DFT results

Calculations on the (111) surface of CuAl3 [Pm-3m] (4.5 Å film) with GGA-PBEsol yield a density of states N(E) averaged over approximately EF ± 0.2 eV of 0.672 states/eV per atom.
Calculations on LaNi4Al [P-6m2, No. 187] with GGA-PBEsol yield a density of states N(E) averaged over approximately EF ± 0.4 eV of 0.665 states/eV per atom.
With GGA-PBEsol, we obtain for Cs4F2ICl [P4/m, No. 83] a unit cell dimension a of 8.323 Å and a lattice constant c of 4.035 Å.
With GW (G₀W₀@PBEsol), we obtain for stolzite (lead tungstate) a theoretical energy band gap of 4.70 eV. When it is measured, the band gap is 3.9 eV (scheelite).
Calculations on the (110) surface of NbC [F-43m] (10.2 Å film) with LDA yield a work function φ of 4.23 eV. Measurements on NbC (Fm-3m) find a work function of 4.02 eV (298 K).
With GGA-PBE, we obtain for the In_{Fe} defect (site 3 of 3) in CrFeTe2 [P3m1, No. 156] (x_In = 11.1%) a unit cell dimension a of 4.136 Å, a lattice constant c of 16.94 Å, a mean dopant-site bond length (CN = 8) of 2.915 Å and a relative change in volume per atom of 4.630 %.
Calculations on the (001) Sc2Pt surface [Pnma, No. 62] (16.5-Å-thick slab) with GGA-PBEsol (remark: doubtful: it includes the strain energy of another functional's geometry) yield a γ_surf of 1.54 J m-2.
With GGA-PBEsol, we obtain for tantalum diarsenide (TaAs2) [C2/m, No. 12] a unit cell dimension a of 9.345 Å, a b-axis length of 3.374 Å, a lattice constant c of 7.755 Å and a β angle of the conventional unit cell of 119.7 degrees. In the lab, it shows a = 9.337, b = 3.385, c = 7.771 Å (monoclinic OsGe2-type, C2/m setting, powder XRD, on the paper's own axes).